Calculated properties

Calculations on the (111) facet of GdSn (Cmcm, #63) with DFT (r2SCAN) yield a workfunction of 3.89 eV.

Calculations on the (112) facet of NiRhSn4 (P4/mmm, #123) (without spin polarization) with DFT (r2SCAN) yield an E_surf of 0.85 J m-2.

With DFT (r2SCAN), we obtain for the (310) surface of Mg5Se4S (Cmc21) an E_surf of 0.55 J m-2.

With ensemble Monte Carlo (on r2SCAN's valleys corrected by HSE06, with an input set by hand), we obtain for Li2SnN2 (P-3m1, #164) (bands: hse06, direction: fastest, kelvin: 300, field: 300, length: 50, alpha: 0.1) (remark: with an input chosen by hand) an electron ⟨v⟩ over the first 50 nm travelled at F = 300 kV/cm of 2.95 10⁷ cm/s and a MC-simulated electron mobility μn along the applied field of 630 cm²/Vs.

With DFT (r2SCAN), we obtain for ordered Sr0.5Ca0.5P (P-62m, #189) a modulus of rigidity of 33 GPa and a Young's modulus (Y) of 82 GPa.

With AMSET without the carriers' screening of phonons (r2SCAN's bands fitted to HSE06's, with spin-orbit coupling), we obtain for La2CdO4 (Fd-3m, #227) a relative contribution of polar optical phonons to electron scattering in the pure crystal at 900 K of 99 %, a thermoelectric power factor (PF) anisotropy ratio, best/worst axis, with electron doping optimised for the best axis (AMSET, T = 900 K) of 1.0, an n-type PF_max at 900 K (AMSET, best axis) of 2.3 μW/(cm K²), an electrical conductivity at an electron concentration of 10¹⁹ cm⁻³ and 900 K (AMSET) of 14 S/cm and an electron mobility at n = 10¹⁹ cm⁻³ and 900 K (AMSET) of 9 cm²/Vs.

With DFT (r2SCAN), we obtain for Fe5AlSi4 (P4/mmm, #123) a B0 of 258 GPa.

With DFT (r2SCAN), we obtain for Mn2Fe3Al4 (I4/mmm, #139) a B0 of 120 GPa.

Calculations on LiTiO2 (Fd-3m, #227) with DFT (r2SCAN) yield a second-highest principal plasma energy divided by the highest of 1, a fraction of incident solar radiation absorbed by a flat surface of 59 %, a luminous transmittance in daylight (10 nm film) of 95 %, a localized surface plasmon resonance quality factor −ε1/ε2 at 633 nm of 1.21, a reflectivity at 633 nm of 52 % and an imaginary part of the interband dielectric function averaged over 800–2500 nm of 16.8.

With hybrid DFT (HSE06), we obtain for ZrVO4 (P2/c, #13) a computed E_gap of 2.36 eV.

With strained cells' levels (r2SCAN, without spin-orbit coupling), we obtain for Cu2InAlSeS3 (P1) a valence-band deformation potential of 1.0 eV.

Calculations on CaFe2O4-type BaLa2O4 with hybrid DFT (HSE06) yield a computed E_gap of 4.57 eV.

With r2SCAN+rVV10, we obtain for Ca5(BO3)3F (Cm, #8) a modulus of rigidity of 35 GPa and a Young's modulus (Y) of 94 GPa.

Calculations on TmCuMo2O8 (C2/c) with DFT (r2SCAN) yield a B0 of 139 GPa.

With DFT (r2SCAN), we obtain for Sr5Ti5O13 (P4/m, #83) a modulus of rigidity of 80 GPa and a Young's modulus (Y) of 200 GPa.

Calculations on La2MgNiO6 (R-3, #148) with hybrid DFT (HSE06) yield a phonon thermal conductivity in the direction of highest conductivity at room temperature from HSE06 Boltzmann transport calculations of 3.05 W/(m K).

Calculations on Ca5Si2N6 (C2/m, #12) with DFT (r2SCAN) yield a formation enthalpy of -1.35 eV/atom.

With G0W0 from r2SCAN (with r2SCAN's spin-orbit coupling added), we obtain for La3ScO6 (R-3, #148) a computed spin-orbit-corrected G0W0 minimum direct gap of 6.48 eV and a computed minimum direct gap minus fundamental gap from G0W0 with spin-orbit coupling of 0.00 eV.

Calculations on Na3NdBr6 (R3) with r2SCAN+rVV10 (remark: 4f moments left out) yield a magnetization M of 0.00 Bohr magnetons per atom.

With DFT (r2SCAN), we obtain for Ba3MnNb2O9 (P-3m1, #164) a magnetization M of 0.00 Bohr magnetons per atom. Experiment gives it a saturation moment per atom of 0.3267 μB (polycrystal, in a saturating field, 1.5 K, dc magnetization up to 35 T).

With r2SCAN+U, we obtain for NiTeO3 (Pnma) a Λ50 (r2SCAN+U phonon BTE, 300 K) of 27.8 nm, a four-phonon contribution to the total scattering rate of heat-carrying phonons at room temperature (BTE, r2SCAN+U) of 4.7 % and an increase in κL for isotopically pure versus natural material at room temperature in r2SCAN+U of 1.1 %.

With DFT (r2SCAN), we obtain for the (001) facet of Cd11In (I41/amd, #141) an E_surf of 0.50 J m-2.

Calculations on Bi3O2S3 (C2/m) (wavelength: 980, thickness: 1500, diameter: 20, bias: 2, gap: HSE06, bands: hse06) with a photodiode's simulation (drift-diffusion, with HSE06's gap and carriers and r2SCAN's spectrum) yield a photodiode 3 dB bandwidth of 3.26 GHz, a QE (λ = 980 nm) of 99 %, an efficiency-bandwidth product of 3.24 GHz and a saturation current density J_sat of 2255.9 A/cm².

Calculations on Pr3Pt8Ga3 (Immm, #71) with DFT (r2SCAN) (remark: 4f moments left out) yield a magnetization M of 0.00 Bohr magnetons per atom.